DFT (r2SCAN) predicts that LaO2 [Immm, orthorhombic] (remark: without LO-TO splitting) has a highest-frequency Γ mode without LO–TO splitting of 872 cm-1.

DFT (r2SCAN) gives BiMo3 [Pm-3n, cubic] a theoretical density of 11.89 g/cm^3, an average nearest-neighbor distance of 2.665 angstrom, a unit cell dimension a of 5.177 angstrom and a mean bond length between the Mo site and its 14 nearest neighbours of 3.008 angstrom.

PET-MAD-S 1.6 (machine-learned potential) predicts that InHf2N [P6_3/mmc, hexagonal] has a G_Hill of 87.36 GPa, a Hill-averaged Young's modulus of 212.9 GPa, an elastic tensor component C11 of 240.7 GPa, an elastic tensor component C12 of 53.77 GPa, an elastic tensor component C13 of 74.68 GPa and an elastic tensor component C33 of 250.5 GPa.

r2SCAN+D3(BJ)-ATM gives Sr2AlNbO6 [Fm-3m] (+1.6% uniaxial strain along [110]) an average high-frequency dielectric constant of 4.238 and a polarization-averaged long-wavelength refractive index of 2.059.

hybrid DFT (HSE06) gives CoIrMoW [Pmmm, orthorhombic] (+1.2% biaxial strain parallel to (001)) a wavenumber of the lowest-lying optical phonon at the Brillouin zone centre (negative if imaginary) of 117.8 cm-1.

DFT-PBEsol gives BaCu2O2 [I41/amd] (+2.25% shear strain between [001] and [100]) a wavenumber of the lowest-lying optical phonon at the Brillouin zone centre (negative if imaginary) of 46.02 cm-1.

DFT-PBEsol gives ZnAl2SnN4 [Pm] an incompressibility of 171 GPa.

hybrid DFT (HSE06) gives InAgSc2 [Fm-3m, cubic] a volume per atom of 21.4 Å3/atom.

PBE0 predicts that Zn4STe3 [R3m, rhombohedral] has a computed band gap of 2.03 eV.

hybrid DFT (HSE06) gives AgAl3As2Te2 [P-4m2] (-1.6% biaxial strain in the (100) plane) a computed band gap of 1.40 eV.

hybrid DFT (HSE06) gives InGa5P5Sb [P3m1] (-1.2% biaxial strain in the (0001) plane) a computed minimum vertical band gap of 0.569 eV, a strain-induced change in total energy of 3.638 meV/atom and a ⟨σ∥⟩ (tension positive) of -2.191 GPa.

DFT-PBEsol predicts that TaP [I4_1md, tetragonal] (ε_[001] = -3.6%, uniaxial) has a wavenumber of the lowest-lying optical phonon at the Brillouin zone centre (negative if imaginary) of 147.2 cm-1.

hybrid DFT (HSE06) predicts that AgCuZr [I4mm, tetragonal] (in the unit cell of ZrPdAg) has a computed band gap of 0.00 eV.

hybrid DFT (HSE06) predicts that Ca3SiO5 [P-43m, cubic] (remark: without LO-TO splitting) has a highest-frequency Γ mode without LO–TO splitting of 942 cm-1.

DFT (r2SCAN) gives GaAl2PAs2 [P3m1] (at 4 GPa) a volumetric strain of -4.424 %.

rev-vdW-DF2 gives TeSbBr [P3m1, trigonal] (remark: without LO-TO splitting) a highest-frequency Γ mode without LO–TO splitting of 186 cm-1.

MACE-MPA-0 (machine-learned potential) predicts that Al3Cu4Ag [P3m1, trigonal] has an elastic tensor component C44 of 29.25 GPa, an isotropic Poisson ratio (VRH) of 0.357, a speed of sound (longitudinal, polycrystalline) of 4.775 km/s, a transverse sound velocity vt of the polycrystalline aggregate of 2.250 km/s and a θD^el of 311.6 K.

hybrid DFT (HSE06) gives cubic Laves phase Pt2Nd an electronic density of states near the Fermi level (within about 0.4 eV) of 1.200 states/eV per atom, a spin polarization near the Fermi level of 59.75 % and a largest atomic spin magnetic moment of 3.612 Bohr magnetons.

DFT-PBEsol gives Al2GaN3 [I-4m2, tetragonal] (remark: doubtful) a CBM effective mass of 0.38 m0.

hybrid DFT (HSE06) predicts that Y2ScN3 [Immm, orthorhombic] has a computed minimum vertical band gap of 1.570 eV and a directionally averaged hole effective mass (harmonic mean) of 0.360 m0.

DFT (r2SCAN) predicts that Au3Pt [P4/mmm, tetragonal] has an enthalpy of formation of 0.02 eV/atom.

r2SCAN+D3(BJ) predicts that alpha-ZrNCl [Pmmn, orthorhombic] (remark: without LO-TO splitting) has a highest-frequency Γ mode without LO–TO splitting of 661 cm-1. In the lab, ZrNCl (R-3m) shows a highest zone-centre phonon of 605 cm⁻¹ (Raman scattering).

HISS predicts that SnTaZr2 [Cmcm, orthorhombic] has a volume per atom of 20.8 Å3/atom.

DFT (r2SCAN) predicts that Ge5C [P2_1, monoclinic] (remark: doubtful: it relaxed to a cell whose proportions differ from the given one's by over 8%) has a volume per atom of 17.3 Å3/atom.

BLYP gives scheelite NbLuO4 a volume per atom of 12.7 Å3/atom.

DFT-PBEsol gives Al3Pd2Sc [P6/mmm, hexagonal] an electronic density of states near the Fermi level (within about 0.2 eV) of 0.431 states/eV per atom, a G_Hill of 71.42 GPa, a Hill-averaged Young's modulus of 180.5 GPa, an elastic tensor component C11 of 202.8 GPa, an elastic tensor component C12 of 74.48 GPa and an elastic tensor component C13 of 79.93 GPa.

DFT (LDA) gives Al2AgLiTe4 [I-4, tetragonal] a θD^el of 193.3 K.

PET-OMat-S (machine-learned potential) predicts that WLiKO4 [I-4, tetragonal] has a wavenumber of the lowest-lying optical phonon at the Brillouin zone centre (negative if imaginary) of 81.01 cm-1.

DFT-PBEsol predicts that TaAlO4 [Cmmm, orthorhombic] (remark: without LO-TO splitting) has a highest-frequency Γ mode without LO–TO splitting of 841 cm-1.

LAK gives Ga3Ni2Co [P4/mmm, tetragonal] a computed band gap of 0.00 eV.

DFT (r2SCAN) gives TaNaF6 [Fm-3m, cubic] a theoretical density of 3.623 g/cm^3, an average nearest-neighbor distance of 1.951 angstrom, a unit cell dimension a of 8.353 angstrom and a mean bond length between the Na site and its 6 nearest neighbours of 2.271 angstrom. When TaNaF6 (Fm-3m) is measured, a = 8.28 Å (powder X-ray diffraction).

hybrid DFT (HSE06) predicts that Heusler GaMnCo2 [Fm-3m, cubic] (uniaxial [110] strain of +1.6%, laterally clamped) (remark: doubtful; without LO-TO splitting) has a highest-frequency Γ mode without LO–TO splitting of 254 cm-1. As measured, GaMnCo2 (Fm-3m) has a highest zone-centre phonon of 260 cm⁻¹ (film, room-temperature infrared reflectance and transmittance).